Calculated properties

At the HSE06 hybrid DFT level, a neutral vacant Te site ($\mathrm{Va_{Te}}$) in K$_3$NbSeTe$_3$ (R3m, No. 160) (32 atoms per supercell) shows a calculated maximum gap around the Fermi energy of 0.904 eV, a total spin moment m$_s$ of the cell of 2 μB and a maximum site-projected spin moment of 1.372 μB.
According to r2SCAN meta-GGA, Pb on the Bi site ($\mathrm{Pb_{Bi}}$) in Sc$_4$ZrNi$_2$Bi (Fmmm, No. 69) (1 out of 4) has a ΔE$_{sub}$ of 0.44 eV.
As measured, Pd3In (I4/mmm) has a = 4.1, c = 7.476 Å. According to r2SCAN meta-GGA, TiAl3-type Pd$_3$In has a lattice constant a of 4.121 Å and a lattice parameter c of 7.531 Å.
At the r2SCAN+D3(BJ) level, a 2D sheet of Nb$_2$TiSe$_6$ (C2/m, No. 12) (number of layers: 1) shows an enthalpy of formation of -0.96 eV atom⁻¹.
According to r2SCAN+D3(BJ), a 2D sheet of Sc$_2$S$_3$ (P$\bar{3}$m1, No. 164) (3-layer slab) has an EA of 5.16 eV.
At the HSE06 hybrid DFT level, Rh4Co5 (I4/mmm) shows a net spin moment of 1.60 μ_B/atom.
According to DFT-LDA, the Co$_2$PdNi$_2$ (10$\bar{1}$1) surface (R$\bar{3}$m, No. 166) (8.8 Å thick) has a work function of 5.07 eV.
Experiment gives Pt0.3Ni0.7 (alloy, Fm-3m) a formation enthalpy of -7.811 kJ/mol (298 K, solid solution, from solid Pt and Ni). According to PET-OMat-S (machine-learned potential), Pt$_3$Ni$_7$ (Pmm2, No. 25) has an enthalpy of formation of -0.02 eV atom⁻¹.